Simulation summary

When CdNi2Sr (R-3m) is calculated with PBEsol, the volume per atom is 20.8 A^3/atom.
We ran PET-OMat-S (machine-learned potential) on diindium sulfide (In2S) (Cmcm) ((001) in-plane biaxial strain of -1.5%) and found that its volume per atom is 25.5 A^3/atom.
We ran PET-OMat-S (machine-learned potential) on Ir7Ag (P4/mmm) and found that its volume per atom is 14.9 A^3/atom.
We ran r²SCAN on Al3Ga3InN7 (R3m) and found that its volume per atom is 11.5 A^3/atom.
When AgLaBaS3 (Cmcm) (uniaxial strain ε = +3% along [001]) is calculated with vdW-DF-C09, the volume per atom is 25.6 A^3/atom.
We ran HSE06 on Zr4CN3 (R-3m) and found that its volume per atom is 12.1 A^3/atom.
When Sn2HfS4Se2 (P-3m1) is calculated with r2SCAN+rVV10, the volume per atom is 23.9 A^3/atom.
We ran r2SCAN+D3(BJ) on rhombohedral antimony tritelluride and found that its volume per atom is 32.7 A^3/atom. When it is measured, the volume is 31.97 Å³/atom (302 K, diffraction).
When Al6InN7 (R3m) (uniaxial strain ε = +0.5% along [0001]) is calculated with r²SCAN, the volume per atom is 11.1 A^3/atom.
When HfZrS4 (P2/m) is calculated with r2SCAN+rVV10, the volume per atom is 22.9 A^3/atom.
When Al4NbTi (F-43m) is calculated with HSE06, the volume per atom is 15.7 A^3/atom.
When InGa4AsN3Sb (Cm) is calculated with r²SCAN, the volume per atom is 16.9 A^3/atom.